Computed values

HSE06 gives Ga2Zn3CdCu2S8 (#1) a lattice contribution to the a-axis thermal conductivity at room temperature (HSE06 + BTE) of 8.70 W m-1 K-1, a b-axis lattice thermal conductivity at room temperature (HSE06, phonon BTE) of 8.32 W m-1 K-1, a c-axis κl at room temperature obtained by solving the BTE at the HSE06 level of 7.73 W m-1 K-1, a κ-weighted median phonon MFP (HSE06, BTE, 300 K) of 252.3 nm, an average isotopically pure lattice thermal conductivity at room temperature (BTE, HSE06) of 8.35 W m-1 K-1 and a HSE06-BTE ratio of four-phonon to total scattering for heat-conducting modes at room temperature of 13.4 %.
HSE06 gives the calcium copper oxide CaCu2O4 (#88) a lattice contribution to the a-axis thermal conductivity at room temperature (HSE06 + BTE) of 12.82 W m-1 K-1, a b-axis lattice thermal conductivity at room temperature (HSE06, phonon BTE) of 12.82 W m-1 K-1, a c-axis κl at room temperature obtained by solving the BTE at the HSE06 level of 18.72 W m-1 K-1, a κ-weighted median phonon MFP (HSE06, BTE, 300 K) of 54.4 nm, an average isotopically pure lattice thermal conductivity at room temperature (BTE, HSE06) of 14.96 W m-1 K-1 and a HSE06-BTE ratio of four-phonon to total scattering for heat-conducting modes at room temperature of 3.9 %.
HSE06 predicts that the sodium magnesium chloride Na6MgCl8 (#225) has a lattice contribution to the a-axis thermal conductivity at room temperature (HSE06 + BTE) of 1.22 W m-1 K-1, a b-axis lattice thermal conductivity at room temperature (HSE06, phonon BTE) of 1.22 W m-1 K-1, a c-axis κl at room temperature obtained by solving the BTE at the HSE06 level of 1.22 W m-1 K-1, a κ-weighted median phonon MFP (HSE06, BTE, 300 K) of 7.0 nm, an average isotopically pure lattice thermal conductivity at room temperature (BTE, HSE06) of 1.22 W m-1 K-1 and a HSE06-BTE ratio of four-phonon to total scattering for heat-conducting modes at room temperature of 15.5 %.
HSE06 predicts that Cu2MgSnSe4 (I-4) has a lattice contribution to the a-axis thermal conductivity at room temperature (HSE06 + BTE) of 4.01 W m-1 K-1, a b-axis lattice thermal conductivity at room temperature (HSE06, phonon BTE) of 4.01 W m-1 K-1, a c-axis κl at room temperature obtained by solving the BTE at the HSE06 level of 4.28 W m-1 K-1, a κ-weighted median phonon MFP (HSE06, BTE, 300 K) of 157.3 nm, an average isotopically pure lattice thermal conductivity at room temperature (BTE, HSE06) of 4.14 W m-1 K-1 and a HSE06-BTE ratio of four-phonon to total scattering for heat-conducting modes at room temperature of 15.3 %.
HSE06 gives BeCu2GeTe4 (#82) a lattice contribution to the a-axis thermal conductivity at room temperature (HSE06 + BTE) of 9.81 W m-1 K-1, a b-axis lattice thermal conductivity at room temperature (HSE06, phonon BTE) of 9.81 W m-1 K-1, a c-axis κl at room temperature obtained by solving the BTE at the HSE06 level of 9.90 W m-1 K-1, a κ-weighted median phonon MFP (HSE06, BTE, 300 K) of 152.2 nm, an average isotopically pure lattice thermal conductivity at room temperature (BTE, HSE06) of 10.08 W m-1 K-1 and a HSE06-BTE ratio of four-phonon to total scattering for heat-conducting modes at room temperature of 13.1 %.
HSE06 gives the magnesium iron chromium oxide MgFeCrO4 (#74) (remark: without scattering by spins) a lattice contribution to the a-axis thermal conductivity at room temperature (HSE06 + BTE) of 29.88 W m-1 K-1, a b-axis lattice thermal conductivity at room temperature (HSE06, phonon BTE) of 32.36 W m-1 K-1, a c-axis κl at room temperature obtained by solving the BTE at the HSE06 level of 30.17 W m-1 K-1, an average isotopically pure lattice thermal conductivity at room temperature (BTE, HSE06) of 31.07 W m-1 K-1 and a phonon thermal conductivity in the direction of highest conductivity at room temperature from HSE06 Boltzmann transport calculations of 32.36 W m-1 K-1.
HSE06 gives orthorhombic zinc monoarsenide a lattice contribution to the a-axis thermal conductivity at room temperature (HSE06 + BTE) of 2.86 W m-1 K-1, a b-axis lattice thermal conductivity at room temperature (HSE06, phonon BTE) of 3.28 W m-1 K-1, a c-axis κl at room temperature obtained by solving the BTE at the HSE06 level of 3.45 W m-1 K-1, a κ-weighted median phonon MFP (HSE06, BTE, 300 K) of 82.4 nm, an average isotopically pure lattice thermal conductivity at room temperature (BTE, HSE06) of 3.21 W m-1 K-1 and a HSE06-BTE ratio of four-phonon to total scattering for heat-conducting modes at room temperature of 9.2 %. As measured, ZnAs (Pbca) has a thermal conductivity of 2 W/(m K) (295 K, total conductivity measured at 2-400 K).
HSE06+D3 gives GdSbTe3 (#160) (remark: without scattering by spins) a lattice contribution to the a-axis thermal conductivity at room temperature (HSE06 + BTE) of 3.38 W m-1 K-1, a b-axis lattice thermal conductivity at room temperature (HSE06, phonon BTE) of 3.38 W m-1 K-1, a c-axis κl at room temperature obtained by solving the BTE at the HSE06 level of 2.11 W m-1 K-1, a phonon thermal conductivity in the direction of highest conductivity at room temperature from HSE06 Boltzmann transport calculations of 3.38 W m-1 K-1 and an average isotopically pure lattice thermal conductivity at room temperature (BTE, HSE06) of 2.99 W m-1 K-1.